Computed values

PBEsol+SOC run on monoclinic U₂CoS₅ (space group C2/c) (remark: doubtful) finished: DOS near EF (about ±0.4 eV) = 1.436 states/eV per atom, largest atomic spin magnetic moment = 1.099 μB, maximum absolute local orbital moment = 1.205 μB
MACE-MPA-0 (machine-learned potential) run on tetragonal Nb₈Si (space group I4/mmm) finished: E_form = -0.13 eV/atom
PET-OMat-S (machine-learned potential) run on TaPt7 (space group I4/mmm) (remark: without LO-TO splitting) finished: top zone-centre optical mode = 174 cm^-1
HSE run on tetragonal Al₂GeS (space group I-42d), at p = 6 GPa finished: onset energy of strong light absorption (abs. coeff. 10/μm) = 2.890 eV, reflectance R at λ = 589 nm = 28.59 %, refractive index at 589 nm = 3.298, extinction coefficient at 589 nm = 0.021, refractive index at 193 nm = 1.908, extinction coefficient at 193 nm = 2.297
WC run on orthorhombic HfZr₂GeS₈ (space group C222) finished: E_form = -1.17 eV/atom
r²SCAN run on cubic MgFeIr₂ (space group Fm-3m) finished: second-order elastic constant C12 = 157.2 GPa, second-order elastic constant C44 = 134.3 GPa, largest atomic spin magnetic moment = 3.366 μB, Poisson's ratio νH in the Hill approximation = 0.281, speed of sound (longitudinal, polycrystalline) = 5.042 km/s, polycrystalline transverse sound velocity = 2.784 km/s
WC run on tetragonal FeTi₂Ga₂ (space group P4/mbm) finished: total magnetic moment per atom = 0.17 μB/atom
r2SCAN+rVV10 run on Ti8Ni (space group I4/mmm) finished: theoretical band gap = 0.00 eV
GGA-PBEsol run on hexagonal LaMgGa₄ (space group P6/mmm) finished: atomic volume = 19.9 Å^3/atom
r²SCAN run on rhombohedral Hg₂Mg₅S₄Se₃ (space group R3m), (11-20) in-plane biaxial strain of +3% finished: atomic volume = 25.9 Å^3/atom
HSE run on rhombohedral sodium yttrium oxide (NaYO₂) (space group R-3m) (remark: doubtful) finished: directionally averaged hole effective mass (harmonic mean) = 2.574 m0
r2SCANh run on hexagonal KZnAs (space group P6₃/mmc) finished: theoretical band gap = 1.22 eV
r2SCAN+rVV10 run on trigonal Sr₂SeI₂ (space group P-3m1) finished: onset energy of strong light absorption (abs. coeff. 10/μm) = 3.965 eV, reflectance R at λ = 589 nm = 12.96 %, refractive index at 589 nm = 2.125, extinction coefficient at 589 nm = 0.000, refractive index at 193 nm = 2.359, extinction coefficient at 193 nm = 1.431
HSE run on orthorhombic Sc₂PSe (space group Pmmn) finished: E_form = -1.83 eV/atom
r²SCAN run on tetragonal CoNiAl₂ (space group I4/mmm) finished: reflectance R at λ = 589 nm = 42.06 %, refractive index at 589 nm = 2.212, extinction coefficient at 589 nm = 2.226, refractive index at 193 nm = 2.296, extinction coefficient at 193 nm = 2.307
HSE06+D3 run on monoclinic SbSe₂ (space group C2/m), (001) in-plane biaxial strain of +2% finished: theoretical band gap = 1.35 eV
r²SCAN run on V4PbSiN2 (space group P2/m) (remark: without LO-TO splitting) finished: top zone-centre optical mode = 698 cm^-1
PET-OMat-S (machine-learned potential) run on tetragonal Mg₄As₂N (space group I4/mmm) (remark: without LO-TO splitting) finished: top zone-centre optical mode = 574 cm^-1
HSE run on tetragonal IrMn (space group P4/mmm), (001) in-plane biaxial strain of +1% finished: theoretical band gap = 0.00 eV
rVV10 run on monoclinic C₄H₁₂Cl₂PtS₂ (space group P2₁/c), at p = 0.5 GPa finished: theoretical minimum direct band gap = 2.347 eV
HSE run on trigonal AgAuNiSn (space group P3m1), at p = 10 GPa (remark: doubtful) finished: mean magnitude of the group velocity on the Fermi surface = 5.686 10⁵ m/s
GGA-PBEsol run on LiSeAsS (space group Cm), -1% biaxial strain in the (100) plane finished: median optical transition energy E_med = 1.043 eV
HSE06+D3 run on orthorhombic CH₄N₂Se (space group Pmc2₁), under +5.4% shear between [100] and [001] finished: me* = 1.82 m0
GGA-PBEsol run on Ba2Si3O8 (space group C2/m) finished: atomic volume = 13.5 Å^3/atom [experimental value: Ba2Si3O8 (P21): volume = 15.67 Å³/atom (diffraction)]
HSE run on rhombohedral Eu₃SnZnTe₅ (space group R3m), +3% (0001) biaxial strain, out-of-plane dimension fixed finished: largest atomic spin magnetic moment = 6.979 μB
PET-OMat-S (machine-learned potential) run on tetragonal Ti₂VSn (space group P4₂/mmc) finished: atomic volume = 17.1 Å^3/atom
GGA-PBEsol run on Ag2Zn3In3 (space group R32), on the lattice of Ag2Zn3Al3 finished: bulk modulus = 176 GPa
SevenNet-l3i5 (machine-learned potential) run on orthorhombic Sn₂Pb₂GeSTe₄ (space group Imm2) finished: atomic volume = 32.0 Å^3/atom
HSE run on orthorhombic Sn₂Ge₃S₅ (space group Immm) finished: theoretical band gap = 0.00 eV
SCAN+rVV10 run on Zn2In2S2Se3 (space group P-3m1) finished: me* = 0.13 m0
BEEF-vdW run on tetragonal Ba₂WCuO₆ (space group I4/mmm), (001) in-plane biaxial strain of -1% finished: DOS near EF (about ±0.2 eV) = 0.068 states/eV per atom, near-EF spin polarization = 18.74 %, largest atomic spin magnetic moment = 0.602 μB
AM05 run on tetragonal VNi₂Zn₃ (space group P4/mmm) finished: DOS near EF (about ±0.2 eV) = 0.574 states/eV per atom